Computed values

orthorhombic MoUSi(012) slab (Pnma, #62) / r2SCAN / surface energy 2.04 J/m2
SrZn2O3 (Cmc21) / HSE06 / calculated band gap 3.33 eV
orthorhombic calcium scandate (Pnma, #62) / r2SCAN / formation energy -3.69 eV/atom
KSbO3 (R-3) / DD-RSH-CAM with spin-orbit coupling / calculated band gap 6.48 eV
tetragonal NiFe8 (I4/mmm, #139) / r2SCAN / mean energy of a set of vacancies 1.93 eV
thortveitite-type Cd2As2O7 (C2/m) / HSE06 / calculated least direct gap 4.18 eV
tetragonal Cu9SrSi4 (I4/mcm, #140) / r2SCAN / volume 13.5 Å³/atom; vs experiment: volume 13.78 Å³/atom (diffraction)
magnesium oxide / derived from HSE06, and from the study of self-trapping (r2SCAN, with the carrier's self-interaction removed), with any spin-orbit correction / calculated band gap, with any spin-orbit shift, less the depth of the self-trapped hole's level 5.42 eV
triclinic Ge8Si15CS48 (P1, #1) / r2SCANh / calculated band gap with spin-orbit coupling 2.68 eV / density 2.62 g/cm³ / energy above competing phases 98 meV/atom
ZrSiO4 (I41/amd), wavelength: 589 / HSE06 with independent particles, at long wavelengths / long-wave refractive index by independent particles on HSE06's bands 1.87 / long-wave birefringence by independent particles on HSE06's bands 0.056; vs experiment: refractive index 1.923 (zircon, at 589 nm, approximate), size of the birefringence 0.059 (zircon, at 589 nm, high type)
cubic Ga2Pd6Gd3 (Im-3m, #229) / r2SCAN / largest atomic moment 7.14 μB / magnetisation 1.23 T / size of the spin polarisation at Fermi level 2 % / lead of parallel spins over the best other order 4 meV per magnetic atom
monoclinic Pt4La2B (C2/m, #12) / r2SCAN / formation energy -0.94 eV/atom